Calculated properties

| Formula | Space group | Case | Theory | Result | experiment |
|---|---|---|---|---|---|
| beta-Ti₃Au | #223 | - | WC | atomic volume 16.1 A^3/atom | volume = 16.54 Å³/atom (diffraction) |
| tetragonal ordered Rb₀.₅K₀.₅Cl | #123 | - | DFT-PBE | a 4.635 Å; unit cell dimension c 6.554 Å; mass density 2.305 g/cc; average nearest-neighbor distance ⟨d_NN⟩ 3.277 Å; shortest bond length from K to its first coordination sphere 3.277 Å; d_max from K to its first coordination shell 3.278 Å | Rb0.5K0.5Cl (alloy, rock salt, Fm-3m): density = 2.434 g/cm³ (300 K, X-ray density) |
| WTiO4 | Cmmm | +1.5% uniaxial strain along [001] | DFT (LDA) | a 6.543 Å; unit-cell edge length b 6.757 Å; unit cell dimension c 2.857 Å; mass density 7.774 g/cc; average nearest-neighbor distance ⟨d_NN⟩ 1.954 Å; shortest bond length from W to its first coordination sphere 1.940 Å | - |
| CoSb2S4 | - | sheet | DFT-PBE | magnetic moment per atom 0.14 μB per atom | - |